DFT results

At the SevenNet-0 (machine-learned potential) level, Al4SnSiO10 [Amm2] shows a shear modulus (Hill average) of 87.24 GPa, a Young's modulus (Hill average) of 226.2 GPa, a highest zone-centre vibration of the computed cell of 887.8 cm⁻¹, an energy of mixing from Al2SiO5 and Al2SnO5 in the Cmcm structure of 13.74 meV/atom, a Poisson's ratio (Hill average) of 0.296 and a longitudinal speed of sound in a polycrystal of 8.529 km/s.
According to PET-OMat-S (machine-learned potential), tetragonal Re3W4 [I4mm, No. 107] has a shear modulus (Hill average) of 129.6 GPa, a Young's modulus (Hill average) of 340.0 GPa, an elastic constant C11 of 452.2 GPa, an elastic constant C12 of 223.4 GPa, an elastic constant C13 of 230.1 GPa and an elastic constant C33 of 442.0 GPa.
At the GGA-PBEsol level, monoclinic ordered LaCl1.5Br1.5 [Pm, No. 6] shows a shear modulus (Hill average) of 17.63 GPa and a Young's modulus (Hill average) of 45.01 GPa.
At the GGA-PBEsol level, monoclinic ordered Ta0.25Nb0.75N [C2, No. 5] shows a shear modulus (Hill average) of 255.0 GPa, a Young's modulus (Hill average) of 613.9 GPa, a highest zone-centre vibration of the computed cell of 596.5 cm⁻¹, an energy of mixing from NbN and TaN in the I41md structure of -2.597 meV/atom, a Poisson's ratio (Hill average) of 0.203 and a longitudinal speed of sound in a polycrystal of 8.257 km/s.
At the SevenNet-l3i5+D3(BJ) (machine-learned potential) level, orthorhombic Bi2PCl2I [Pmn2_1, No. 31] shows a shear modulus (Hill average) of 8.39 GPa, a Young's modulus (Hill average) of 22.40 GPa and a Poisson's ratio (Hill average) of 0.335.
At the Stillinger-Weber (force field) level, monoclinic Zn5CdTe3Se3 [Cm, No. 8] shows a shear modulus (Hill average) of 29.17 GPa, a Young's modulus (Hill average) of 76.29 GPa, a highest zone-centre vibration of the computed cell of 308.3 cm⁻¹, a Poisson's ratio (Hill average) of 0.308, a longitudinal speed of sound in a polycrystal of 4.347 km/s and a transverse speed of sound in a polycrystal of 2.291 km/s.
At the SevenNet-0 (machine-learned potential) level, RuNiSi2 [Pmn21] shows a shear modulus (Hill average) of 53.28 GPa, a Young's modulus (Hill average) of 144.3 GPa, a Poisson's ratio (Hill average) of 0.354, a longitudinal speed of sound in a polycrystal of 5.863 km/s, a transverse speed of sound in a polycrystal of 2.784 km/s and an elastic Debye temperature of 396.2 K.
At the GGA-PBEsol level, trigonal SnMg4Si3N8 [P3m1, No. 156] shows a shear modulus (Hill average) of 72.94 GPa, a Young's modulus (Hill average) of 187.6 GPa, an elastic constant C11 of 261.8 GPa, an elastic constant C12 of 106.3 GPa, an elastic constant C13 of 75.85 GPa and an elastic constant C33 of 274.2 GPa.
According to EAM (force field), tetragonal FeAlCo2 [P4/mmm, No. 123] has a shear modulus (Hill average) of 63.52 GPa, a Young's modulus (Hill average) of 169.0 GPa and an energy of mixing from CoFe and CoAl in the Pm-3m structure of -84.72 meV/atom.
At the MACE-MPA-0 (machine-learned potential) level, monoclinic Ga3Al5PAs7 [Cm, No. 8] shows a shear modulus (Hill average) of 35.73 GPa, a Young's modulus (Hill average) of 93.06 GPa, a highest zone-centre vibration of the computed cell of 395.5 cm⁻¹, an energy of mixing from Ga8PAs7 and Al8PAs7 in the Cm structure of 0.957 meV/atom, a Poisson's ratio (Hill average) of 0.302 and a Vickers hardness (empirical estimate) of 5.396 GPa.
According to MACE-MPA-0 (machine-learned potential), cubic Fe2LaBaO6 [Fm-3m, No. 225] has a shear modulus (Hill average) of 85.17 GPa, a Young's modulus (Hill average) of 218.8 GPa, a Poisson's ratio (Hill average) of 0.285, a longitudinal speed of sound in a polycrystal of 6.650 km/s, a transverse speed of sound in a polycrystal of 3.649 km/s and an elastic Debye temperature of 521.0 K.
According to GGA-PBEsol, NaLiCl2 [P4/mmm] has a shear modulus (Hill average) of 18.73 GPa, a Young's modulus (Hill average) of 46.80 GPa, an elastic constant C11 of 54.85 GPa, an elastic constant C12 of 23.27 GPa and an elastic constant C13 of 14.97 GPa.
According to PET-OMAD-S (machine-learned potential), orthorhombic RhRu3 [Cmcm, No. 63] has a shear modulus (Hill average) of 176.8 GPa and a Young's modulus (Hill average) of 447.2 GPa.
According to MACE-MPA-0 (machine-learned potential), zinc-blende GaAs [F-43m, No. 216] has a shear modulus (Hill average) of 33.22 GPa, a Young's modulus (Hill average) of 85.09 GPa, an elastic constant C11 of 92.04 GPa, an elastic constant C12 of 50.94 GPa, an elastic constant C44 of 45.84 GPa and a Poisson's ratio (Hill average) of 0.281. Experiment gives it a shear modulus of 46.6 GPa, a Young's modulus of 120 GPa (zincblende), a C11 of 118.8 GPa (single crystal, 293 K, ultrasonic), a C12 of 53.8 GPa (cubic, single crystal), a C44 of 59.4 GPa (at room temperature, on a single crystal) and a Poisson's ratio of 0.29 (sphalerite).
According to PET-OMat-S (machine-learned potential), monoclinic ordered PdTe0.5Se1.5 [P2_1, No. 4] has a shear modulus (Hill average) of 16.54 GPa, a Young's modulus (Hill average) of 46.15 GPa, a Poisson's ratio (Hill average) of 0.395, a longitudinal speed of sound in a polycrystal of 3.605 km/s, a transverse speed of sound in a polycrystal of 1.502 km/s and an elastic Debye temperature of 181.1 K.
According to r2SCAN+rVV10, orthorhombic AuAg3Cs4O4 [Fmm2, No. 42] has a shear modulus (Hill average) of 10.13 GPa, a Young's modulus (Hill average) of 27.05 GPa, a highest zone-centre vibration of the computed cell of 537.9 cm⁻¹, an energy of mixing from CsAuO and CsAgO in the I4/mmm structure of -4.402 meV/atom, a Poisson's ratio (Hill average) of 0.335 and a longitudinal speed of sound in a polycrystal of 2.630 km/s.
According to SevenNet-0 (machine-learned potential), rhombohedral AlGaIn2O6 [R3, No. 146] has a shear modulus (Hill average) of 67.85 GPa, a Young's modulus (Hill average) of 177.8 GPa, an elastic constant C11 of 296.9 GPa, an elastic constant C12 of 140.1 GPa, an elastic constant C13 of 89.18 GPa and an elastic constant C33 of 211.3 GPa.
At the MACE-MPA-0 (machine-learned potential) level, rhombohedral Ta2LiNaO6 [R3, No. 146] shows a shear modulus (Hill average) of 36.41 GPa, a Young's modulus (Hill average) of 93.29 GPa, a highest zone-centre vibration of the computed cell of 791.9 cm⁻¹, an energy of mixing from LiTaO3 and NaTaO3 in the R-3 structure of 9.314 meV/atom, a Poisson's ratio (Hill average) of 0.281 and a longitudinal speed of sound in a polycrystal of 4.300 km/s.
According to SevenNet-l3i5 (machine-learned potential), monoclinic Co3Ir3MoTi [Pm, No. 6] has a shear modulus (Hill average) of 72.82 GPa and a Young's modulus (Hill average) of 199.1 GPa.
At the MACE-MPA-0 (machine-learned potential) level, trigonal NiFeMn [P3m1, No. 156] shows a shear modulus (Hill average) of 74.09 GPa, a Young's modulus (Hill average) of 186.5 GPa, an elastic constant C11 of 245.1 GPa, an elastic constant C12 of 84.89 GPa, an elastic constant C13 of 49.31 GPa and an elastic constant C33 of 302.7 GPa. In the lab, NiFeMn (alloy, Fm-3m) shows a shear modulus of 76.1 GPa (293 K).
According to SevenNet-0 (machine-learned potential), triclinic SnSi2GeO8 [P-1, No. 2] has a shear modulus (Hill average) of 130.2 GPa, a Young's modulus (Hill average) of 327.5 GPa, a highest zone-centre vibration of the computed cell of 824.7 cm⁻¹, an energy of mixing from SnGe3O8 and SnSi3O8 in the C2/m structure of 8.531 meV/atom, a Poisson's ratio (Hill average) of 0.257 and a longitudinal speed of sound in a polycrystal of 8.526 km/s.
At the PET-OMat-S (machine-learned potential) level, trigonal Co2NiGe2 [P3m1, No. 156] shows a shear modulus (Hill average) of 60.01 GPa, a Young's modulus (Hill average) of 160.7 GPa, an elastic constant C11 of 260.1 GPa, an elastic constant C12 of 155.1 GPa, an elastic constant C13 of 88.54 GPa and an elastic constant C33 of 313.8 GPa.
According to MACE-MPA-0 (machine-learned potential), trigonal Al3In3N4P2 [P3m1, No. 156] has a shear modulus (Hill average) of 45.92 GPa, a Young's modulus (Hill average) of 120.8 GPa, an elastic constant C11 of 153.2 GPa, an elastic constant C12 of 68.89 GPa, an elastic constant C13 of 81.94 GPa and an elastic constant C33 of 234.1 GPa.
At the PET-OMAD-S (machine-learned potential) level, Mo2WGeSi5 [Cm] shows a shear modulus (Hill average) of 155.9 GPa, a Young's modulus (Hill average) of 371.6 GPa, a highest zone-centre vibration of the computed cell of 416.2 cm⁻¹ and an energy of mixing from W3GeSi5 and Mo3GeSi5 in the Cm structure of -4.779 meV/atom.
According to SevenNet-l3i5+D3(BJ) (machine-learned potential), monoclinic BiSb3Se4Te2 [Pm, No. 6] has a shear modulus (Hill average) of 16.71 GPa, a Young's modulus (Hill average) of 43.61 GPa and a Poisson's ratio (Hill average) of 0.305.
According to SevenNet-l3i5 (machine-learned potential), monoclinic ZnHg3Mg2Te6 [Cm, No. 8] has a shear modulus (Hill average) of 12.26 GPa, a Young's modulus (Hill average) of 32.97 GPa, a highest zone-centre vibration of the computed cell of 222.7 cm⁻¹, a Poisson's ratio (Hill average) of 0.344, a longitudinal speed of sound in a polycrystal of 2.969 km/s and a transverse speed of sound in a polycrystal of 1.447 km/s.
At the SevenNet-l3i5+D3(BJ) (machine-learned potential) level, monoclinic In6Te3Se2S [Cm, No. 8] shows a shear modulus (Hill average) of 10.66 GPa, a Young's modulus (Hill average) of 27.44 GPa, a highest zone-centre vibration of the computed cell of 224.2 cm⁻¹, an energy of mixing from In6Se5S and In6Te5S in the Cm structure of 14.20 meV/atom and a Poisson's ratio (Hill average) of 0.286.
According to MACE-MPA-0 (machine-learned potential), monoclinic ordered Sn0.75Si0.25O2 [C2, No. 5] has a shear modulus (Hill average) of 42.90 GPa, a Young's modulus (Hill average) of 112.5 GPa, a highest zone-centre vibration of the computed cell of 848.2 cm⁻¹, a Poisson's ratio (Hill average) of 0.311, a longitudinal speed of sound in a polycrystal of 5.443 km/s and a transverse speed of sound in a polycrystal of 2.849 km/s.
According to GGA-PBEsol, rhombohedral CdK4As2 [R-3m, No. 166] has a shear modulus (Hill average) of 7.80 GPa, a Young's modulus (Hill average) of 20.11 GPa, an elastic constant C11 of 28.51 GPa, an elastic constant C12 of 9.21 GPa, an elastic constant C13 of 7.40 GPa and an elastic constant C33 of 38.43 GPa.
At the PET-OMat-S (machine-learned potential) level, orthorhombic Ta2CSe [Imm2, No. 44] shows a shear modulus (Hill average) of 125.9 GPa, a Young's modulus (Hill average) of 313.8 GPa, a Poisson's ratio (Hill average) of 0.246, a longitudinal speed of sound in a polycrystal of 5.399 km/s, a transverse speed of sound in a polycrystal of 3.132 km/s and an elastic Debye temperature of 422.9 K.
At the GGA-PBE level, cubic ordered In0.75Ga0.25N [P-43m, No. 215] (remark: doubtful) shows a shear modulus (Hill average) of 57.72 GPa, a Young's modulus (Hill average) of 151.0 GPa, a Poisson's ratio (Hill average) of 0.308, a Vickers hardness (empirical estimate) of 8.716 GPa, a longitudinal speed of sound in a polycrystal of 5.643 km/s and a transverse speed of sound in a polycrystal of 2.971 km/s.
According to PET-OMAD-S+D3(BJ) (machine-learned potential), monoclinic ordered Cd0.5Zn0.5Cl2 [C2/m, No. 12] has a shear modulus (Hill average) of 13.79 GPa and a Young's modulus (Hill average) of 35.58 GPa.